WRuGe2 (Fm-3m)
functional: DFT-PBEsol
volume: 14 Å³/atom

HfNbC2 (P4/mmm), on the lattice of TaNbC2
functional: DFT-PBE
density of states within about 0.2 eV of the Fermi level: 0.289 states/eV per atom
mean Fermi velocity: 7.223 10⁵ m/s

lead(II) titanate (No. 99), P = 12 GPa
functional: DFT-PBE
volume: 12 Å³/atom
experimental value: PbTiO3 (P4mm) at ambient pressure: volume = 12.67 Å³/atom (158 K, diffraction)

alpha-nickel sulphide (No. 194), P = 15 GPa
functional: DFT-r2SCAN
resistivity times mean free path, ρλ (in the basal plane): 14.68 10⁻¹⁶ Ω m²
resistivity times mean free path, ρλ (along c): 7.135 10⁻¹⁶ Ω m²